HSE06 hybrid DFT predicts that hexagonal MgZnO2 in P-6m2, #187 has a volume per atom of 11.2 Å^3/atom.
r2SCAN+rVV10 predicts that rhombohedral Ca3Cu2Al2As4 in R-3m, #166 has a volume per atom of 21.3 Å^3/atom.
r2SCAN+rVV10 predicts that KSn2F5 in I4/mmm has a volume per atom of 16.4 Å^3/atom.
HSE06 hybrid DFT gives trigonal InAlTeO6 in P312, #149 a volume per atom of 11.0 Å^3/atom.
r2SCAN meta-GGA gives monoclinic K2NbO3(OH) in Pc, #7 a volume per atom of 13.9 Å^3/atom.
r2SCAN meta-GGA predicts that ZrTa2Tc2Os in P3m1 has a volume per atom of 16.4 Å^3/atom.
r2SCAN meta-GGA predicts that orthorhombic LaNi4In in Cmmm, #65 has a volume per atom of 15.8 Å^3/atom.
r2SCAN meta-GGA predicts that Nb3AuB4 in P-6m2 has a volume per atom of 11.5 Å^3/atom.
HSE06 hybrid DFT predicts that trigonal ThAg2As2 in P-3m1, #164 has a volume per atom of 22.8 Å^3/atom.
r2SCAN+rVV10 gives tetragonal Ra2Ba2P2O in I4/mmm, #139 a volume per atom of 32.5 Å^3/atom.
r2SCAN+rVV10 predicts that monoclinic Hf(CN2)2 in P2/c, #13 has a volume per atom of 13.1 Å^3/atom.
r2SCAN meta-GGA predicts that tetragonal Ga6Ge2SiS3 in I-42d, #122 has a volume per atom of 21.9 Å^3/atom.
r2SCAN meta-GGA predicts that rhombohedral K4HI3 in R3m, #160 has a volume per atom of 43.1 Å^3/atom.
r2SCAN meta-GGA gives orthorhombic Na2CaGeO4 in P2_12_12, #18 a volume per atom of 13.7 Å^3/atom.
r2SCAN meta-GGA predicts that tetragonal LaThBe4Si4 in P4/mmm, #123 has a volume per atom of 15.9 Å^3/atom.
r2SCAN+rVV10 predicts that Sr2H2IBr in P4/nmm has a volume per atom of 23.7 Å^3/atom.
HSE06 hybrid DFT gives BeO in F-43m a volume per atom of 6.8 Å^3/atom. Experimentally, BeO (P63mc) has a volume of 6.90 Å³/atom (diffraction).
rev-vdW-DF2 gives triclinic Cs4Br3F2 in P-1, #2 a volume per atom of 34.1 Å^3/atom.
r2SCAN meta-GGA predicts that hexagonal ScNb3WSe8 in P6_3/mmc, #194 has a volume per atom of 21.6 Å^3/atom.
r2SCAN meta-GGA gives TiNb3W2O7 in Pmmm a volume per atom of 11.5 Å^3/atom.
r2SCAN meta-GGA predicts that tetragonal YAgSn2 in P4/mmm, #123 has a volume per atom of 23.5 Å^3/atom.
r2SCAN meta-GGA predicts that cubic MnGa4 in Im-3m, #229 has a volume per atom of 17.3 Å^3/atom.
r2SCAN meta-GGA predicts that rhombohedral K2Na3LiSb2 in R3m, #160 has a volume per atom of 27.4 Å^3/atom.
r2SCAN+rVV10 predicts that rhombohedral CsTaCl6 in R-3, #148 has a volume per atom of 28.2 Å^3/atom.
r2SCAN meta-GGA gives monoclinic GeNbS4 in C2/m, #12 a volume per atom of 20.6 Å^3/atom.
r2SCAN+rVV10 gives rhombohedral KGeF3 in R3m, #160 a volume per atom of 18.2 Å^3/atom.
HSE06 hybrid DFT gives rhombohedral NaTa(BO3)2 in R-3, #148 a volume per atom of 11.2 Å^3/atom.
r2SCAN+rVV10 gives LaPaN2Se in I4mm a volume per atom of 19.3 Å^3/atom.
HSE06 hybrid DFT predicts that trigonal Li2SrTe2 in P-3m1, #164 has a volume per atom of 28.7 Å^3/atom.
DFT (PBEsol) predicts that YNiSi2 in Cmcm has a volume per atom of 16.0 Å^3/atom.
r2SCAN meta-GGA predicts that hexagonal Hf3AsSe3 in P6_3/m, #176 has a volume per atom of 24.8 Å^3/atom.
HSE06 hybrid DFT predicts that CuBe2GaS4 in I-4 has a volume per atom of 16.4 Å^3/atom.